First-principles data

- TlBiS2 [R-3m]: revPBE+D3 volume 26.5 A^3/atom [observed: volume = 26.59 Å³/atom (295 K, diffraction)]
- cubic strontium difluoride [Fm-3m]: SCAN volume 15.9 A^3/atom [observed: volume = 15.54 Å³/atom (diffraction)]
- rock salt palladium monohydride: LDA volume 8.2 A^3/atom [observed: volume = 8.12 Å³/atom (diffraction)]
- full-Heusler MnCo$_2$Ge: rVV10 volume 11.9 A^3/atom